| formula | space group | case | experiment | theory | volume [Å3/atom] |
|---|---|---|---|---|---|
| PbPdPt | C2/m | - | - | r²SCAN | 18.4 |
| Mg₃N₂ | P6₃/mmc | under biaxial strain of -0.75% in the (0001) plane | - | SevenNet-0 (machine-learned potential) | 12.8 |
| Na2AsPS4 | P1 | +2% uniaxial strain along [001] | - | LDA | 21.2 |
| Sc3Se2Te2 | C2/m | - | - | PBEsol | 24.7 |
| SiV | Pnma | - | - | r²SCAN-L | 13.0 |
| CsIrTe2 | R-3m | - | - | PET-OMat-S+D3(BJ) (machine-learned potential) | 30.2 |
| scheelite-type BaO₄W | I4₁/a | under biaxial strain of +1% in the (001) plane | - | PBEsol | 16.6 |
| CN₄Ta₃V₂ | P3m1 | - | - | LDA | 9.8 |
| Hf2RhAu3 | P4mm | -1% uniaxial strain along [110] | - | r²SCAN | 17.7 |
| Sr3STe2 | P-3m1 | - | - | r²SCAN | 34.1 |
| OZn | P4₂/mnm | +1.6% strain applied along the [001] axis | unstrained OZn (P63mc): volume 11.80 Å³/atom (diffraction) | PBEsol | 12.3 |
| Co₂HfSi₂ | I4/mmm | under biaxial strain of +2% in the (110) plane | - | HSE06 | 13.4 |